Computed values

Compound, Symmetry, System, Theory, Remark, Result, lab value
CuSn4 intermetallic, "Ccce, orthorhombic", -, DFT-r2SCAN, -, computed electronic band gap 0.0 eV, -
Co2NiSi6, P-3m1, "+2.4% biaxial strain in the (11-20) plane, other dimensions held", DFT (LDA), -, DOS within ~0.2 eV of E_F 0.273 states/eV per atom, -
SbCrN, "P4/nmm, tetragonal", -, DFT-PBE, -, DOS within ~0.2 eV of E_F 0.562 states/eV per atom; degree of spin polarisation around E_F 34.12 %; largest local magnetic moment (spin contribution) 0.220 Bohr magnetons, -
PbSnAs2, I-42d, -, LAK, doubtful: it includes the strain energy of another functional's geometry, ΔH_f 0.1 eV per atom, -
Mg6GaSn intermetallic, "P4/mmm, tetragonal", -, DFT-PBE, -, cell volume per atom 22 Å³/atom, -
TiSi4C4Sn, P3m1, -, PET-MAD-S 1.6 (machine-learned potential), without LO-TO splitting, highest Γ-point phonon frequency 912 cm-1, -
ZrTi5N4O6, Cm, -, MACE-MPA-0+D3(BJ) (machine-learned potential), -, B_0 163 GPa, -
lanthanum cobalt manganese silicide (LaCoMnSi2), "I-4m2, tetragonal", -, SevenNet-0 (machine-learned potential), -, lowest optical phonon frequency at Γ (imaginary shown as negative) 108.1 cm-1, -
La2LuScO6, Pm, -, MACE-MPA-0 (machine-learned potential), -, lowest optical phonon frequency at Γ (imaginary shown as negative) 78.35 cm-1, -
Ge4SnS3Te2, "I4mm, tetragonal", -, DFT-PBE, -, cell volume per atom 26 Å³/atom, -
gallium selenide (GaSe), -, "2D form, uniaxial strain ε_yy = -3%, y in-plane and ⊥ shortest lattice vector", DFT-PBE, -, lowest optical phonon frequency at Γ (imaginary shown as negative) 53.55 cm-1, -
wurtzite-derived MgGeN2, -, "under uniaxial strain of +3% in the [010] direction, other dimensions fixed", GLLB-SC, -, computed lowest direct band-gap energy E_dir 4.379 eV, "MgGeN2 (Pna21): band gap 4.28 eV (film, optical transmittance)"
ThGeSe, I4/mmm, "+2.4% uniaxial strain along [100], other dimensions held", DFT-r2SCAN, doubtful, DOS within ~0.2 eV of E_F 0.141 states/eV per atom, -
Cd3SeTe2, "C222, orthorhombic", -4.5% (100) biaxial strain, MACE-MPA-0 (machine-learned potential), -, cell volume per atom 29 Å³/atom, -
FeCo2Ni intermetallic, "C2/m, monoclinic", "ε_[010] = +3%, uniaxial", DFT-PBE, -, cell parameter a 8.275 angstrom; lattice parameter b 2.570 angstrom; unit cell dimension c 4.321 angstrom; mass density 8.547 g/cm3; nearest-neighbor distance averaged over all atoms 2.491 angstrom; shortest bond length from Ni to its first coordination sphere 2.487 angstrom, -
MgZn3P2S, "P4/mmm, tetragonal", -, DFT (LDA), -, cell volume per atom 18 Å³/atom, -
GeCO4, C2, -, HSE06@PBE, -, computed lowest direct band-gap energy E_dir 6.005 eV, -
iron cobalt boride (FeCoB2), "I-4m2, tetragonal", -, DFT-PBE, doubtful: it includes the strain energy of another functional's geometry, ΔH_f -0.4 eV per atom, -
sodium indium bromide (NaInBr4), "P3m1, trigonal", -, PBE+D3(BJ), -, mass density 4.587 g/cm3; nearest-neighbor distance averaged over all atoms 2.876 angstrom; cell parameter a 4.153 angstrom; unit cell dimension c 11.09 angstrom; Na-site bond length averaged over the 6 nearest neighbours 2.920 angstrom, -
Ga5AlN6, R3, -, DFT-PBEsol, -, cell volume per atom 11 Å³/atom, -
In2HfZrSi2, P-3m1, -, DFT-PBE, -, mass density 7.887 g/cm3; nearest-neighbor distance averaged over all atoms 2.824 angstrom; cell parameter a 4.817 angstrom; unit cell dimension c 5.820 angstrom; In-site bond length averaged over the 3 nearest neighbours 2.782 angstrom, -
Cd5S3Se2, "R3m, rhombohedral", "(0001)-plane biaxial strain: +2%, cell clamped out of plane", DFT-r2SCAN, -, lowest optical phonon frequency at Γ (imaginary shown as negative) 26.92 cm-1, -
B2NSb, "R3m, rhombohedral", -, DFT-PBE, -, DOS within ~0.2 eV of E_F 0.201 states/eV per atom; mean magnitude of the group velocity on the Fermi surface 4.151 10⁵ m/s, -
VHfS2Se2, -, "2D form, uniaxial strain ε_xx = +1%, x ∥ shortest lattice vector", DFT-PBEsol, doubtful, work function 5.5 eV, -
YSc4InN6, Cm, -, DFT-r2SCAN, -, Debye characteristic temperature from elastic data 720.6 K, -
tungsten molybdenum silicide (W2MoSi6), "C2/m, monoclinic", "(001)-plane biaxial strain: -4.5%, cell clamped out of plane", DFT-PBE, -, nearest-neighbor distance averaged over all atoms 2.521 angstrom; shortest bond length from Mo to its first coordination sphere 2.525 angstrom; maximum first-shell bond length around molybdenum 2.570 angstrom, -
Mg3Sb2, Pn-3m, -, PET-OMAD-S (machine-learned potential), -, cell volume per atom 29 Å³/atom, Mg3Sb2 (P-3m1): volume 26.18 Å³/atom (diffraction)
gallium indium oxide (Ga3InO6), "Cm, monoclinic", under 4 GPa, HSE06@PBE, -, computed lowest direct band-gap energy E_dir 3.304 eV, "In0.5Ga1.5O3 (alloy, monoclinic beta-Ga2O3 type (dominant), C2/m): band gap 4.55 eV (film)"
Pb2SeTe, "P4mm, tetragonal", "ε_[001] = +0.5%, uniaxial", DFT (LDA), without LO-TO splitting, highest Γ-point phonon frequency 112 cm-1, -
PbZrS2F2, "P4mm, tetragonal", -, SevenNet-0 (machine-learned potential), -, modulus of rigidity (Hill average) 13.50 GPa; E_Hill 34.22 GPa; elastic modulus C11 103.9 GPa; elastic modulus C12 21.90 GPa; elastic modulus C13 15.65 GPa; elastic modulus C33 12.93 GPa, -
VHfZrNbO8, "I-4, tetragonal", under 3 GPa, DFT-r2SCAN, -, relative change in volume ΔV/V_0 -1.501 %, -
In4NPAs2, R3m, -1.5% uniaxial strain along [0001], DFT (LDA), -, DOS within ~0.2 eV of E_F 0.091 states/eV per atom; E_strained − E_unstrained 1.816 meV atom⁻¹; uniaxial tensile stress (negative in compression) -1.644 GPa, -